DFT results

r2SCAN run on CaZnSi [No. 194] finished: bulk resistivity at room temperature = 47.4 micro-ohm cm
r2SCAN run on KZnScTe₃ [No. 63] finished: ρ = 4.68 g/cm3, decomposition energy ΔEd (compound minus competing phases) = 8 meV per atom, crystal binding energy relative to isolated atoms = 3.37 eV per atom
r2SCAN+rVV10 run on GaSbS₃ [No. 36], (150) facet (remark: perhaps lowered by a distortion) finished: γ_surf = 0.28 J m-2
r2SCAN run on ScMn₆Sn₄Ge₂ [No. 191] finished: E_form = -0.21 eV per atom
HSE06 run on Ca₂Ga₂SeS₄ [No. 164] finished: computed direct band gap = 1.09 eV
r2SCAN run on BaSc₂Si₃O₁₀ [No. 11] finished: mean atomic volume = 12.4 Å³/atom [experimental value: volume 12.37 Å³/atom (diffraction)]
strained cells' stresses (r2SCAN) run on diamond cubic Si [Fd-3m], temperature: 600, bands: hse06, carriers: holes, doping: 19 finished: longitudinal elastic constant cl (input to AMSET) = 188 GPa
Boltzmann equation in the hybrid HSE06 run on ScGaO3 [C2/m], temperature: 300 finished: Tr(κph)/3 at room temperature at the HSE06 level = 22.47 W m-1 K-1, lattice thermal conductivity along the least conductive direction at room temperature (BTE, HSE06) = 15.54 W m-1 K-1, max/min LTC anisotropy at room temperature (DFT-HSE06 + BTE) = 2.13, avg. phonon linewidth/frequency (300 K, BTE, HSE06) = 1.01 %, fractional contribution of the wave-like channel to κph at room temperature (BTE, HSE06 force constants) = 1.38 %
r2SCAN run on Sc₂S [No. 62] finished: ρ = 3.59 g/cm3, decomposition energy ΔEd (compound minus competing phases) = 81 meV per atom, crystal binding energy relative to isolated atoms = 5.00 eV per atom, N(EF) = 0.65 per eV per atom
Meep, on r2SCAN run on Sc₆FeSb₂ [No. 189] finished: wire-grid extinction ratio (ER) at λ = 365 nm = 26.3 dB, wire-grid polarizer transmittance at 365 nm = 65 %
r2SCAN run on YVO4 [I41/amd] finished: ρ = 4.24 g/cm3, decomposition energy ΔEd (compound minus competing phases) = -203 meV per atom, crystal binding energy relative to isolated atoms = 6.64 eV per atom [experimental value: density 4.23 g/cm³ (zircon, single crystal)]
r2SCAN run on Ca₂Zn₃Al₆ [No. 189], (10-11) facet finished: γ_surf = 1.11 J m-2